Calculated properties

| compound | symmetry | method | remark | volume [Å³/atom] | experiment |
|---|---|---|---|---|---|
| Cu4RhTa | F-43m | rev-vdW-DF2 | - | 13 | - |
| Ga4Cu2P2Se3S | C2 | r2SCAN | - | 21 | - |
| Nb3Hf3Si2 | R-3 | r2SCAN | - | 18 | - |
| Zn3Ga2RuSc3 | P-62m | PBEsol | - | 17 | - |
| WVB4 | Pmmm | MACE-MPA-0 (machine-learned potential) | - | 8 | - |
| WNbSiC3 | Cm | PBEsol | - | 12 | - |
| Zn4Ir2Ru2ScMg3 | Cm | r2SCAN | - | 15 | - |
| Sb2SSeTe | Pm | HSE06+D3 | - | 29 | - |
| HgGeSe | P2_1/m | r2SCAN | doubtful: it relaxed to a cell whose proportions differ from the given one's by over 8% | 26 | - |
| gurimite (V2Ba3O8) | - | r2SCAN | - | 16 | volume 15.88 Å³/atom (diffraction) |
| PdBaCl4 | Pbcn | PBEsol | - | 26 | volume 27.02 Å³/atom (diffraction) |
| rock-salt VN | - | r2SCAN | - | 9 | volume 8.79 Å³/atom (diffraction) |
| Mo5Ta2 | R-3m | PET-OMat-S (machine-learned potential) | - | 16 | - |
| Al2Ti8CN3O2 | Cm | r2SCAN | - | 12 | - |
| W2TaZrC4 | P-1 | PBEsol | - | 11 | - |
| AuRhZr | I4mm | PET-OMAD-S (machine-learned potential) | - | 17 | - |
| CsHBr2 | I4/mcm | SCAN | - | 34 | - |
| Al4Cu2Ag | I4mm | WC | - | 15 | - |
| Ag3Nb | Fm-3m | r2SCAN | - | 17 | - |
| GaAl4P2As3 | Cm | PET-OMAD-S+D3(BJ) (machine-learned potential) | - | 21 | - |
| Al5CuRu4 | P4/m | SevenNet-0 (machine-learned potential) | - | 13 | - |
| CaIn2O4 | Cmcm | PBEsol | - | 13 | - |
| Bi4Y5S | I4/m | r2SCAN | - | 30 | - |
| Al3Ga2O8 | C2/m | r2SCAN | - | 10 | - |